## In$_{3}$GaAl$_{2}$As$_{6}$ (space group No. 6)
PET-OMat-S (machine-learned potential) results
formation energy: -0.31 eV per atom

## rutile TiO$_{2}$
DFT (PBE) results
formation energy: -3.03 eV per atom
expt.: formation enthalpy = -943.9 kJ/mol, or -3.261 eV/atom (298 K, CODATA review of thermochemical data)

## Sb$_{4}$S$_{3}$Te$_{3}$ (space group No. 8)
SevenNet-l3i5 (machine-learned potential) results
formation energy: -0.17 eV per atom

## W3Ge2Si4 (space group C2/m)
DFT (PBEsol) results
formation energy: -0.29 eV per atom

## Li$_{4}$Zn$_{4}$As$_{3}$P (space group No. 215)
DFT (LDA) results
formation energy: -0.52 eV per atom

## InAlS$_{3}$ (space group No. 161)
PET-OMat-S (machine-learned potential) results
formation energy: -0.74 eV per atom

## In$_{4}$AlGa$_{3}$P$_{4}$As$_{4}$ (space group No. 1)
r2SCAN+D3(BJ) results
remark: doubtful: it includes the strain energy of another functional's geometry
formation energy: -0.42 eV per atom

## hexagonal YMn6Sn2Ge4 (space group #187)
MACE-MPA-0 (machine-learned potential) results
formation energy: -0.22 eV per atom

## Mg2Zn2SiGeS8 (space group C2/m)
DFT (PBEsol) results
formation energy: -0.72 eV per atom

## TaNbC$_{2}$ (space group No. 187)
DFT (PBEsol) results
formation energy: -0.23 eV per atom

## Co$_{3}$Pt$_{2}$Ni$_{3}$ (space group No. 99)
DFT (PBEsol) results
formation energy: -0.07 eV per atom

## PbC$_{2}$O$_{4}$ (space group No. 2), isolated sheet, 1L
DFT (LDA) results
formation energy: -1.26 eV per atom

## Hf$_{3}$SiO$_{8}$ (space group No. 148)
DFT (r2SCAN) results
remark: doubtful: it includes the strain energy of another functional's geometry
formation energy: -3.45 eV per atom

## HfTiO$_{4}$ (space group No. 11)
MACE-MPA-0+D3(BJ) (machine-learned potential) results
remark: doubtful
formation energy: -3.36 eV per atom
expt.: HfTiO4 (orthorhombic alpha-PbO2 type, disordered, Pbcn): formation enthalpy = -2034 kJ/mol, or -3.513 eV/atom (powder, 298 K, oxide-melt solution calorimetry with tabulated oxide enthalpies)

## AlGaBP3 (space group Pm)
DFT (PBE) results
formation energy: -0.29 eV per atom

## Sr$_{2}$HfO$_{4}$ (space group No. 55)
DFT (PBE) results
formation energy: -3.17 eV per atom

## Ag$_{2}$PdSn (space group No. 11)
SevenNet-l3i5 (machine-learned potential) results
formation energy: -0.22 eV per atom

## Ba$_{2}$Pd$_{4}$P$_{2}$SbAs (space group No. 107)
MACE-MPA-0 (machine-learned potential) results
formation energy: -0.77 eV per atom

## GeSb2Se2Te2 (space group R3m), sheet, 1 layer
DFT (PBEsol) results
remark: doubtful: it includes the strain energy of another functional's geometry
formation energy: -0.12 eV per atom

## Sn$_{2}$SiGeO$_{8}$ (space group No. 71)
DFT (r2SCAN) results
remark: doubtful: it includes the strain energy of another functional's geometry
formation energy: -1.99 eV per atom

## AlGa$_{3}$As$_{2}$N$_{2}$ (space group No. 42)
PET-OMat-S (machine-learned potential) results
formation energy: -0.25 eV per atom

## YPd$_{2}$Sb$_{2}$ (space group No. 129)
PET-MAD-S 1.6 (machine-learned potential) results
formation energy: -0.77 eV per atom

## Ga4Al2As3P3 (space group P1)
MACE-MPA-0 (machine-learned potential) results
formation energy: -0.45 eV per atom

## Ca$_{2}$MgP$_{2}$O$_{8}$ (space group No. 166)
MACE-MPA-0 (machine-learned potential) results
formation energy: -2.86 eV per atom

## NbW$_{3}$Te$_{8}$ (space group No. 6)
r2SCAN+D3(BJ)-ATM results
remark: doubtful: it includes the strain energy of another functional's geometry
formation energy: -0.20 eV per atom

## Sr$_{2}$HfZrO$_{6}$ (space group No. 87)
DFT (PBE) results
remark: doubtful: it includes the strain energy of another functional's geometry
formation energy: -3.36 eV per atom

## Cd$_{2}$TiSnO$_{6}$ (space group No. 146)
MACE-MPA-0 (machine-learned potential) results
formation energy: -1.98 eV per atom

## Ti$_{4}$AuZn (space group No. 12)
PET-OMat-S (machine-learned potential) results
formation energy: -0.28 eV per atom

## WMo3SeSTe6 (space group Pm)
DFT (LDA) results
remark: doubtful: it includes the strain energy of another functional's geometry
formation energy: -0.34 eV per atom

## V4SnGe3H4 (space group P-6m2)
DFT (PBEsol) results
formation energy: -0.20 eV per atom

## CdZnSSe (space group No. 156)
revPBE results
remark: doubtful: it includes the strain energy of another functional's geometry
formation energy: -0.66 eV per atom

## LaAu (space group No. 221)
DFT (PBE) results
remark: doubtful: it includes the strain energy of another functional's geometry
formation energy: -0.73 eV per atom